First-principles data

| Formula | Space group | System | measured | Theory | Cell volume per atom [A^3/atom] |
|---|---|---|---|---|---|
| Mg5ZnS6 | P4/mmm, tetragonal | - | - | PBE+D3 | 18 |
| 3R graphite (C) | - | - | volume = 8.74 Å³/atom (diffraction) | LDA | 9 |
| 2H-InAs | - | - | InAs (F-43m): volume = 27.79 Å³/atom (diffraction) | MACE-MPA-0+D3(BJ) (machine-learned potential) | 29 |
| ScAl3C3 | P6_3/mmc, hexagonal | under biaxial strain of +1.5% in the (0001) plane | unstrained ScAl3C3 (P63/mmc): volume = 11.68 Å³/atom (diffraction) | PET-OMAD-S (machine-learned potential) | 12 |
| ScGaN2 | P-4m2 | - | - | SevenNet-l3i5 (machine-learned potential) | 13 |
| Si | Ia-3 | - | volume = 18.26 Å³/atom (diffraction) | PW91 | 19 |
| α-GaAsO4 | - | - | volume = 13.63 Å³/atom (293 K, diffraction) | SevenNet-0 (machine-learned potential) | 15 |
| nevskite (BiSe) | P-3m1, trigonal | under biaxial strain of -0.8% in the (0001) plane | unstrained BiSe (Fm-3m): volume = 26.87 Å³/atom (diffraction) | PET-MAD-S 1.6+D3(BJ) (machine-learned potential) | 30 |
| Cu | - | under 6 GPa | Cu (Fm-3m) at ambient pressure: volume = 11.81 Å³/atom (diffraction) | LAK | 12 |
| La3NbO7 | Cmcm, orthorhombic | +1.2% uniaxial strain parallel to [100] | unstrained La3NbO7 (Cmcm): volume = 15.01 Å³/atom (diffraction) | r²SCAN | 15 |
| ferroelectric LiNbO3 | R3c | started as R3c | volume = 10.62 Å³/atom (293 K, diffraction) | GGA-PBE | 11 |
| beta-Bi2Pd | - | under biaxial strain of +2.4% in the (001) plane | unstrained Bi2Pd (I4/mmm): volume = 24.46 Å³/atom (diffraction) | PBE+D3(BJ) | 25 |